Q: What does mTASK give for In2WO6 (space group I-42m)?
A: The directional harmonic mean hole mass ⟨1/mh*⟩⁻¹ is 1.438 m_e.

Task: estimate the BEEF-vdW result for Co4Si (space group I4/m) (up-up-down spin configuration) (remark: doubtful).
Answer: net spin moment 0.0 μB per atom

Q: What does PBEsol+D3(BJ) give for C4H5NO4S (space group P-1) (+2% biaxial strain in the (100) plane, other dimensions held)?
A: The calculated Eg (direct) is 3.700 eV.

Q: What does r²SCAN give for CaZn (space group Pm-3m)?
A: The DOS near EF (about ±0.2 eV) is 0.621 states/eV per atom, the average electron speed at the Fermi level is 6.993 10⁵ m/s, the polycrystalline shear modulus in the Voigt-Reuss-Hill approximation is 24.81 GPa, the Young's modulus (Voigt–Reuss–Hill average) is 60.76 GPa, the elastic stiffness coefficient c11 is 58.31 GPa and the elastic stiffness coefficient c12 is 25.94 GPa.

Task: estimate the PET-OMat-S (machine-learned potential) result for CoPtNiSi3 (space group Pmm2) (uniaxially strained by -3.6% along [100]) (remark: doubtful: it relaxed to a cell whose proportions differ from the given one's by over 8%).
Answer: E_strain 0.424 meV/atom and uniaxial stress (tension positive) -0.268 GPa

Q: What does LDA (VWN) give for TiFe2Ga (space group Fm-3m) (+1.5% biaxial strain in the (001) plane)?
A: The net spin moment is 0.2 μB per atom.

Task: estimate the GGA-PBEsol result for UMn2Sn2 (space group I4/mmm) (remark: not the ground state).
Answer: crystallographic density Dx 9.911 g/cc, average nearest-neighbor distance ⟨dNN⟩ 2.697 Å, a 4.034 Å, c-axis lattice parameter 12.05 Å and average of the 5 shortest interatomic distances from the Sn site 2.625 Å

Q: What does PET-MAD-S 1.6 (machine-learned potential) give for V2GaC (space group R-3m)?
A: The bulk modulus is 149 GPa.

Q: What does GGA-PBEsol give for MgLa2Co2 (space group Cmmm) (uniaxially strained by +1.2% along [001])?
A: The DOS near EF (about ±0.2 eV) is 1.154 states/eV per atom, the spin polarization ratio near the Fermi energy is -29.66 %, the highest spin magnetic moment among all atomic sites is 0.866 Bohr magnetons, the E_strain is 0.209 meV/atom and the uniaxial stress (tension positive) is 0.509 GPa.

Q: What does r²SCAN give for Mg2HfAsO6 (space group R3) (remark: doubtful: the average over energy may be far from the value at the Fermi level itself, and can even change the other way)?
A: The DOS near EF (about ±0.2 eV) is 0.359 states/eV per atom.

Task: estimate the HSE result for MgHg3S4 (space group P-43m).
Answer: calculated Eg (direct) 1.330 eV, directional harmonic mean hole mass ⟨1/mh*⟩⁻¹ 0.316 m_e, polycrystalline shear modulus in the Voigt-Reuss-Hill approximation 18.42 GPa, Young's modulus (Voigt–Reuss–Hill average) 50.06 GPa, elastic stiffness coefficient c11 72.89 GPa and elastic stiffness coefficient c12 52.43 GPa

Q: What does r²SCAN give for paramontroseite VO2 (space group Pnma) (-2.4% biaxial strain in the (010) plane)?
A: The a is 9.058 Å, the b-axis lattice constant is 2.851 Å, the c-axis lattice parameter is 4.693 Å, the crystallographic density Dx is 4.546 g/cc, the average nearest-neighbor distance ⟨dNN⟩ is 1.830 Å and the shortest bond length from O to its first coordination sphere is 1.811 Å.
Experiment gives VO2 (Pnma) a = 9.39, b = 2.93, c = 4.89 Å (diffraction, on the paper's own axes). Experiment gives unstrained VO2 (paramontroseite, orthorhombic, Pnma) a density of 4 g/cm³.

Q: What does r²SCAN give for BaRa2Ga3Si3H3 (space group R3)?
A: The ΔHf is -0.5 eV atom⁻¹.

Q: What does GGA-PBEsol give for TaMo2Si2C5 (space group P3m1)?
A: The ΔHf is 0.3 eV atom⁻¹.

Task: estimate the GGA-PBEsol result for pyrite-type GeN2 (space group Pa-3) (remark: doubtful).
Answer: directional harmonic mean hole mass ⟨1/mh*⟩⁻¹ 0.486 m_e

Q: What does HSE give for MoSiGe (space group P3212) (-1.5% biaxial strain parallel to (11-20))?
A: The calculated bandgap energy is 0.5 eV.